Al2CuPt [P-3m1]
functional: DFT-PBEsol
remark: without LO-TO splitting
highest-frequency Γ mode without LO–TO splitting: 275 cm⁻¹

O8SiSn3 [Cmmm], +1% [001] uniaxial strain
functional: DFT-PBE
remark: without LO-TO splitting
highest-frequency Γ mode without LO–TO splitting: 753 cm⁻¹

Ba3O9TaTi2 [P4/mmm]
functional: MACE-MPA-0 (machine-learned potential)
remark: without LO-TO splitting
highest-frequency Γ mode without LO–TO splitting: 555 cm⁻¹

GeSi3 [P3m1], -1% biaxial strain in the (10-10) plane
functional: GFN1-xTB (tight binding)
remark: without LO-TO splitting
highest-frequency Γ mode without LO–TO splitting: 456 cm⁻¹
measured: Si0.75Ge0.25 (diamond-type random alloy, Fd-3m): highest zone-centre phonon = 502 cm⁻¹ (film, 300 K, Raman scattering)

SeTeZn2 [P3m1], +1.5% shear, axes [1-100] and [0001]
functional: DFT-PBEsol
remark: without LO-TO splitting
highest-frequency Γ mode without LO–TO splitting: 212 cm⁻¹

HfZrS2Se2 [P-3m1], -1% biaxial strain in the (0001) plane
functional: PBE+D3(BJ)
remark: without LO-TO splitting
highest-frequency Γ mode without LO–TO splitting: 321 cm⁻¹

hcp cobalt metal [P63/mmc], -4.5% (0001) biaxial strain, out-of-plane dimension fixed
functional: DFT-PBE
remark: without LO-TO splitting
highest-frequency Γ mode without LO–TO splitting: 281 cm⁻¹

GeSi2Sn [Pmm2]
functional: DFT-PBE
remark: without LO-TO splitting
highest-frequency Γ mode without LO–TO splitting: 431 cm⁻¹

Al2BaIn2 [Imm2]
functional: PET-OMat-S (machine-learned potential)
remark: without LO-TO splitting
highest-frequency Γ mode without LO–TO splitting: 260 cm⁻¹

carbon, freestanding sheet
functional: GFN1-xTB (tight binding)
remark: without LO-TO splitting
highest-frequency Γ mode without LO–TO splitting: 1508 cm⁻¹

bismuth antimonide [R3m], uniaxial strain ∥ [0001]: +4.5%, transverse dimensions constant
functional: DFT-PBEsol
remark: without LO-TO splitting
highest-frequency Γ mode without LO–TO splitting: 129 cm⁻¹

Cu7O4Tl [P2/m]
functional: MACE-MPA-0+D3(BJ) (machine-learned potential)
remark: without LO-TO splitting
highest-frequency Γ mode without LO–TO splitting: 610 cm⁻¹